With DFT-r2SCAN, we obtain for tetragonal ordered KI₀.₅Cl₀.₅ (#123) a net magnetic moment of 0.0 μB/atom. Calculations on Ti3Ni3GaSi2 (P-62m) with DFT-r2SCAN yield a formation energy of -0.7 eV/atom. With DFT-r2SCAN, we obtain for tetragonal Sr₂Bi (#139) a volume of 40 Å³/atom. Experiment gives Sr2Bi (I4/mmm) a volume of 36.98 Å³/atom (diffraction). With DFT-PBE, we obtain for monoclinic SrV₂O₄ (#12) a volume of 13 Å³/atom. Calculations on monoclinic MoO₃ (#11) (spin-paired calculation) with r2SCAN+rVV10 yield a volume of 13 Å³/atom. When MoO3 (Pnma) is measured, the volume is 12.68 Å³/atom (diffraction). Calculations on tetragonal FrIF (#139) with the RPA on the volume (on PBEsol's orbitals) yield a volume by the RPA of 35.13 Å³ per atom. Calculations on tetragonal Mn₃O₂F₄ (#136) with r2SCAN+U yield a density of 4.25 g/cm³ and an energy above competing phases of 30 meV/atom. With r2SCAN+U, we obtain for monoclinic Rb₂NiFeO₄ (#5) a density of 4.39 g/cm³ and an energy above competing phases of 25 meV/atom. Calculations on Li2Sr2AlN3 (P3m1) with r2SCAN+rVV10 yield a density of 4.13 g/cm³, an energy above competing phases of 175 meV/atom and a cohesive energy of 3.96 eV/atom. With r2SCAN+rVV10, we obtain for hexagonal AcPtSb (#194) a bulk modulus of 94 GPa. With HSEsol, we obtain for SrMgZnN2 (P3m1) a calculated least direct gap of 2.22 eV, a density of 5.07 g/cm³ and an energy above competing phases of 1 meV/atom. With DFT-r2SCAN, we obtain for hexagonal LiMn₆Bi₆ (#189) a formation energy of -0.1 eV/atom. With DFT-r2SCAN, we obtain for cubic U₄Re₇Si₆ (#229) a volume of 16 Å³/atom. In the lab, it shows a volume of 16.36 Å³/atom (diffraction). With DFT-r2SCAN, we obtain for Na3Rh4Si4 (I-43m) a formation energy of -0.6 eV/atom. Calculations on monoclinic Al₂SiO₄F₂ (#11) with DFT-PBE yield a volume of 10 Å³/atom. Experiment gives Al2SiO4F2 (Pnma) a volume of 9.60 Å³/atom (diffraction). With DFT-PBE, we obtain for L12 Mn₃Sb a largest atomic moment of 3.04 μB, a magnetisation of 0.41 T, a size of the spin polarisation at Fermi level of 10 % and a lead of parallel spins over the best other order of -2 meV per magnetic atom. With DFT-r2SCAN, we obtain for orthorhombic LiCeMn₄ (#22) a calculated band gap of 0.0 eV. Calculations on CeCo2Ni (R-3m) with DFT-r2SCAN yield a volume of 14 Å³/atom. With DFT-r2SCAN, we obtain for tetragonal NaBeP (#129) a net magnetic moment of 0.0 μB/atom. Calculations on TiAl2 (I41/amd) (no spin) with DFT-r2SCAN yield a formation energy of -0.5 eV/atom. Calculations on tetragonal CsMn₂F₅ (#97) with DFT-r2SCAN yield a density of 3.55 g/cm³, an energy above competing phases of 164 meV/atom and a cohesive energy of 4.23 eV/atom. Calculations on FeCoIr2 (P2/m) with DFT-r2SCAN yield a density of 15.87 g/cm³, an energy above competing phases of 57 meV/atom, a cohesive energy of 5.97 eV/atom and a states at Fermi level of 0.84 per eV per atom. With DFT-PBE, we obtain for monoclinic Nb₂MoB₈ (#12) a net magnetic moment of 0.0 μB/atom. Calculations on monoclinic (Se₂S₆)(I₂) (#8) with r2SCAN+rVV10 yield a volume of 33 Å³/atom.